We ran BEEF-vdW on Zn4HgTe5 in R3m and found that its formation energy is -0.4 eV/atom.
We ran r²SCAN on AuAgIn₃Sn in Pmm2 (under an applied pressure of 3 GPa) and found that its longest distance from Ag to its first shell of neighbours is 2.837 Å and its change in volume is -4.108 %.
When CuBiSe₂ in R3m is calculated with r²SCAN+SOC, the formation energy is -0.2 eV/atom. In the lab, CuBiSe2 (phase not stated) shows a formation enthalpy of -105.9 kJ/mol (298 K, EMF).
When PtRhSi in F4̄3m is calculated with HSE06, the elastic constant C44 is 53.93 GPa, the Poisson's ratio (Hill average) is 0.339, the longitudinal speed of sound in a polycrystal is 5.343 km/s, the transverse speed of sound in a polycrystal is 2.636 km/s and the elastic Debye temperature is 360.3 K.
When Zr₆Al₂GaC₃ in C2/m (-1% biaxial strain parallel to (001)) is calculated with r²SCAN, the density of states within about 0.4 eV of the Fermi level is 0.358 states/eV per atom, the energy relative to the unstrained cell is 3.242 meV/atom and the mean in-plane stress, positive in tension is -3.076 GPa.
We ran GGA-PBEsol on KBrCl₂ in P6₃/mmc and found that its formation energy is -1.1 eV/atom.
We ran PET-MAD-S 1.6 (machine-learned potential) on ZnSc₂ZrN₄ in I4̄ and found that its formation energy is -1.5 eV/atom.
When TaAgPd in Ama2 is calculated with SOGGA, the volume is 16 Å³/atom.
We ran GGA-PBEsol on La₂Rh₃Ge in R3̄m and found that its formation energy is -0.8 eV/atom.
We ran GGA-PBEsol on AgCuGa₂S₂Te₂ in C2 and found that its electron effective mass is 0.06 m_e.
We ran r²SCAN+D3(BJ) on VPtS₃Se in P3m1 and found that its lowest optical phonon at the zone centre (negative if imaginary) is 33.05 cm⁻¹.
We ran LDA on SrAl in R-3m and found that its density of states within about 0.2 eV of the Fermi level is 0.657 states/eV per atom and its mean Fermi velocity is 3.150 10⁵ m/s.
We ran HSE06+D3(BJ) on alpha-As₂Se₃ (uniaxially strained by -3% along [001], zero transverse strain) and found that its lowest optical phonon at the zone centre (negative if imaginary) is 25.78 cm⁻¹.
When GaAlSTe₂ in Cc is calculated with PET-OMat-S (machine-learned potential), the elastic Debye temperature is 203.1 K.
We ran HSE06 on RbLiMgSe₂ in I4̄m2 and found that its volume is 26 Å³/atom.
We ran r²SCAN on KNaLiP in R3m and found that its electron effective mass is 0.18 m_e.
We ran r²SCAN on Zn₃S₂Se in Imm2 and found that its lowest optical phonon at the zone centre (negative if imaginary) is 77.61 cm⁻¹, its mean lattice thermal conductivity at 300 K is 20.59 W/(m K) and its mean lattice thermal conductivity at 300 K with a single isotope of each element is 21.91 W/(m K).
When hexagonal diamond Si in P63/mmc is calculated with HSE06 (remark: without LO-TO splitting), the highest zone-center phonon is 523 cm-1. In experiments on Si (P63/mmc), the highest zone-centre phonon is 516 cm⁻¹ (4-layer polytype, powder, Raman at room temperature).
When TiNbAu in P-3m1 is calculated with HSE06, the volume is 17 Å³/atom.
We ran r²SCAN on Y₃Zn₂In in P4/mmm and found that its density of states within about 0.2 eV of the Fermi level is 0.723 states/eV per atom.
We ran GGA-PBEsol on In₃Al₂Sb₂As₃ in R3m (ε_[11̄00] = +2%, uniaxial) (remark: without LO-TO splitting) and found that its highest zone-center phonon is 351 cm-1.
When SrS₃ in P4̄2₁m is calculated with optB88-vdW, the hole mass (harmonic mean over directions) is 1.196 m_e.
When Cs2TeCl4I2 in I4/mmm is calculated with GGA-PBEsol, the volume is 36 Å³/atom.
When AgCuF₆ in R3̄ is calculated with r²SCAN+D4, the hole mass (harmonic mean over directions) is 1.492 m_e and the largest spin moment on one atom is 1.077 μB.
We ran HSE06 on Cs₂Al₂P₂S in C2/m (-2% biaxial strain parallel to (001)) and found that its computed smallest direct gap is 2.765 eV, its energy relative to the unstrained cell is 6.004 meV/atom and its mean in-plane stress, positive in tension is -1.778 GPa.
When YScZnAg in P4mm is calculated with HSE06, the computed band gap is 0.0 eV.
We ran r²SCAN+SOC on HfTaRh₆ in P4/mmm and found that its formation energy is -0.7 eV/atom.
We ran HSE06 on Sr₂MnO₃ in Immm (remark: without LO-TO splitting) and found that its highest zone-center phonon is 519 cm-1.
When YbMn₂Sb₂ in P3̄m1 is calculated with r²SCAN (remark: not the ground state), the formation energy is -0.5 eV/atom.
We ran MACE-MPA-0 (machine-learned potential) on C40 CrSi₂ and found that its lowest optical phonon at the zone centre (negative if imaginary) is 207.1 cm⁻¹.
We ran r²SCAN on Ba₃SrCu₂O₄Se₂ in I4mm and found that its formation energy is -2.0 eV/atom.
When SnGe3Se4 in P3m1 is calculated with HISS, the computed band gap is 0.5 eV.